Simulation summary

## ordered CuSbSe0.75S0.25Te in No. 6, -2% biaxial strain in the (001) plane
MACE-MPA-0+D3(BJ) (machine-learned potential) results
E_strain: 4.247 meV atom⁻¹
mean in-plane stress σ_∥ (positive = tensile): -1.370 GPa

## Co3MnRu2 in No. 12, on the lattice of MnFe2Co3
HISS results
theoretical electronic band gap: 0.0 eV

## ullmannite-type BiIrSe, -0.8% uniaxial strain along [111]
DFT-LDA results
theoretical electronic band gap: 0.6 eV

## rhombohedral Cr2Se3 in R-3
HSE06 hybrid DFT results
theoretical electronic band gap: 0.0 eV

## Be2C in Fm-3m
PET-MAD-S 1.6 (machine-learned potential) results
ΔE_f: -0.3 eV atom⁻¹
measured: formation enthalpy = -28 kcal/mol (cubic)

## AlPt3Rh2 in No. 65
SevenNet-0 (machine-learned potential) results
remark: without LO-TO splitting
ω_max(Γ): 275 1/cm

## Hf7Ni6 in R-3m
GGA-PBEsol results
cell volume per atom: 16 A^3/atom

## CGd2N2O2 in No. 164, +0.75% biaxial strain in the (0001) plane
HSE06 hybrid DFT results
net magnetic moment μ: 2.0 μB per atom

## ilmenite-type O3SnZn in No. 148, +2.25% shear strain between [11-20] and [0001]
GGA-PBEsol results
threshold energy for strong absorption (10 per micrometer): 3.260 eV
reflectance at 589 nm: 16.56 %
refractive index at a wavelength of 589 nm: 2.368
imaginary refractive index (589 nm): 0.098
refractive index at a wavelength of 193 nm: 2.284
imaginary refractive index (193 nm): 0.648

## Pd8Mn in I4/mmm
MACE-MPA-0 (machine-learned potential) results
incompressibility: 141 GPa

## ordered In0.8Al0.2P0.6Sb0.4 in No. 44, at 4 GPa
GGA-PBEsol results
remark: doubtful: the gap is so narrow that the bands may be inverted
average electron effective mass: 0.06 m_e

## C4H4Cl2HgN2O in No. 14
PET-OMat-S+D3(BJ) (machine-learned potential) results
cell volume per atom: 13 A^3/atom
measured: volume = 13.60 Å³/atom (295 K, diffraction)

## AgAuHg4Zr2 in No. 38
HSE06 hybrid DFT results
theoretical electronic band gap: 0.0 eV

## C5H5BrNO4Re in No. 2
HSE06+D3(BJ) results
theoretical electronic band gap: 4.1 eV

## Ag8Li in No. 164
SevenNet-l3i5 (machine-learned potential) results
cell volume per atom: 18 A^3/atom

## Co4Au5 in I4/mmm, spins ferromagnetic
GGA-PBEsol results
unit cell dimension a: 8.649 Å
unit-cell parameter c: 3.458 Å
density: 15.67 g/cm3
average distance from each atom to its closest neighbor: 2.537 Å

## RbScHf2O6 in P4/mmm
MACE-MPA-0 (machine-learned potential) results
remark: without LO-TO splitting
ω_max(Γ): 652 1/cm

## CCoLa2Mg in No. 123, at 8 GPa
TM results
DOS within ~0.2 eV of E_F: 0.679 states/eV per atom

## N5Zr4 in No. 87, +0.8% biaxial strain in the (001) plane
GGA-PBEsol results
theoretical electronic band gap: 0.0 eV

## K2TaBiSe6 in R3
PET-OMat-S (machine-learned potential) results
softest optical mode frequency at q = 0 (negative if unstable): -42.18 1/cm

## CrO8RbSe2 in No. 147
PET-OMat-S (machine-learned potential) results
cell volume per atom: 16 A^3/atom

## GaVO4 in C2/m, on the lattice of GaNbO4
r2SCAN meta-GGA results
hole effective mass (harmonic mean over directions): 2.414 m_e

## F6FeNb in No. 225, at 6 GPa
GGA-PBEsol results
net magnetic moment μ: 0.4 μB per atom

## BaPb4S5 in Immm
WC results
theoretical direct band gap: 1.038 eV